First-principles data

[PBEsol] TeO₂ (tellurium dioxide) (C2), at 6 GPa: volume = 13.2 Å³ per atom; vs lab value: TeO2 (P41212) at ambient pressure: volume 14.70 Å³/atom (diffraction)
[GFN1-xTB (tight binding)] Sn3SiGe4 (Cm), at 2 GPa: volume = 26.0 Å³ per atom
[TPSS] SrLiP (P6₃/mmc): volume = 22.1 Å³ per atom
[HSE06] SrMgCd2Zn2 (P-3m1): volume = 24.0 Å³ per atom
[PBEsol] Ba₆S₅ (C2/m): volume = 34.5 Å³ per atom
[r²SCAN] Ag₅CuNi₂ (P2/m): volume = 14.9 Å³ per atom
[PBEsol] InSc₂YN (P4/mmm): volume = 18.7 Å³ per atom
[PET-OMat-S (machine-learned potential)] Bi₂Te₃ (bismuth(III) telluride) (I4₁md): volume = 41.4 Å³ per atom; vs lab value: Bi2Te3 (R-3m): volume 33.95 Å³/atom (diffraction)
[PBEsol] La₂RbCsO₄ (P-6m2), biaxial ε∥ = -1.5%, (0001) plane: volume = 19.5 Å³ per atom
[optB88-vdW] La2Cu2GeSi (P4mm): volume = 21.7 Å³ per atom
[SevenNet-l3i5 (machine-learned potential)] ZnSc₃O (Pm-3m): volume = 16.8 Å³ per atom
[PBEsol] CO2 (P43212): volume = 7.6 Å³ per atom; vs lab value: CO2 (Pa-3): volume 14.82 Å³/atom (150 K, diffraction)